DFT results

Ruddlesden-Popper Ba<sub>2</sub>ZrO<sub>4</sub> [I4/mmm, No. 139], applied [110]–[001] shear of +4.5%; DFT-PBEsol; calculated smallest valence-to-conduction band gap at the same k-point 3.095 eV
In<sub>2</sub>TlAl<sub>2</sub>Sb<sub>5</sub> [Imm2, No. 44], 1.5 GPa; r2SCAN+D3(BJ); calculated smallest valence-to-conduction band gap at the same k-point 0.503 eV
SnPbSi<sub>2</sub>O<sub>8</sub> [C2/m, No. 12]; DFT-PBEsol; calculated smallest valence-to-conduction band gap at the same k-point 0.945 eV
Ti<sub>2</sub>S<sub>3</sub>Se [Pm, No. 6]; TASK (remark: doubtful: the gap is so narrow that the bands may be crossed or inverted); calculated smallest valence-to-conduction band gap at the same k-point 0.333 eV
RbLiSeO<sub>4</sub> [F-43m, No. 216]; DFT-HSE06; calculated smallest valence-to-conduction band gap at the same k-point 5.950 eV
CdAl2SeTe3 [P1]; DD-RSH-CAM; calculated smallest valence-to-conduction band gap at the same k-point 2.749 eV
Ca<sub>4</sub>Zr<sub>3</sub>PbO<sub>12</sub> [Im-3m, No. 229]; r2SCANh; calculated smallest valence-to-conduction band gap at the same k-point 4.435 eV
BeO (beryllia) [F-43m, No. 216]; DFT-HSE06; calculated smallest valence-to-conduction band gap at the same k-point 9.578 eV; vs experiment: BeO (P63mc): band gap = 10.6 eV
Tl<sub>2</sub>SiSe<sub>3</sub> [P-1, No. 2]; DFT-PBEsol; calculated smallest valence-to-conduction band gap at the same k-point 1.434 eV
InAlO<sub>3</sub> [R3c, No. 161], in the BiAlO<sub>3</sub> lattice; DFT-PBEsol; calculated smallest valence-to-conduction band gap at the same k-point 1.913 eV
SBr [Aea2]; r2SCAN+rVV10 (remark: doubtful: it relaxed to a cell whose proportions differ from the given one's by over 8%); calculated smallest valence-to-conduction band gap at the same k-point 2.310 eV
β-CuCNS [P6<sub>3</sub>mc, No. 186]; M08-HX; calculated smallest valence-to-conduction band gap at the same k-point 5.705 eV; vs experiment: CuCNS (rhombohedral beta-CuCNS, R3m): smallest direct gap = 3.84 eV (film, UV-vis absorption)